DFT results

1. α-BeBr2: PET-MAD-S 1.6+D3(BJ) (machine-learned potential) atomic volume 27 A^3/atom; vs experimental value: volume = 26.77 Å³/atom (diffraction)
2. CGeSi2 (space group Fmm2), -1.6% uniaxial strain along [001]: SCAN+rVV10 atomic volume 16 A^3/atom
3. In2MgS4Sn (space group I-42m): DFT-HSE06 atomic volume 25 A^3/atom
4. Cu4Ag (space group C2/m): DFT-PBEsol atomic volume 12 A^3/atom
5. purple plague (Al2Au) (space group Fm-3m), -0.5% biaxial strain in the (111) plane: r2SCAN-L atomic volume 18 A^3/atom; vs experimental value: unstrained Al2Au (Fm-3m): volume = 18.00 Å³/atom (diffraction)
6. BaLaP2Pd2 (space group P-3m1), at 6 GPa: optB86b-vdW atomic volume 21 A^3/atom
7. laitakarite (Bi4Se3), +3% biaxial strain in the (0001) plane: vdW-DF3-opt1 atomic volume 31 A^3/atom; vs experimental value: unstrained Bi4Se3 (R-3m): volume = 30.08 Å³/atom (diffraction)
8. Ba2CuIr (space group R3m), at 0.5 GPa: HSE03+SOC atomic volume 35 A^3/atom
9. Al4O7Sr (space group C2/c), +2% uniaxial strain along [010]: DFT-PBEsol atomic volume 13 A^3/atom; vs experimental value: unstrained Al4O7Sr (C2/c): volume = 13.03 Å³/atom (diffraction)
10. CaGa2N4Si (space group I-42m): PET-MAD-S 1.6 (machine-learned potential) atomic volume 12 A^3/atom
11. NbRuIrCo (space group Pmmm), at 1.5 GPa: DFT-r2SCAN atomic volume 14 A^3/atom
12. ordered Cs0.25Rb0.75Sr0.5Ca0.5As (space group Fmm2), at 0.5 GPa: DFT-r2SCAN atomic volume 37 A^3/atom